First-principles data

[vdW-DF-cx] orthorhombic platinum silicide (remark: doubtful: it includes the strain energy of another functional's geometry): formation enthalpy = -0.68 eV atom⁻¹ [measured: formation enthalpy = -120 kJ/mol (298.15 K)]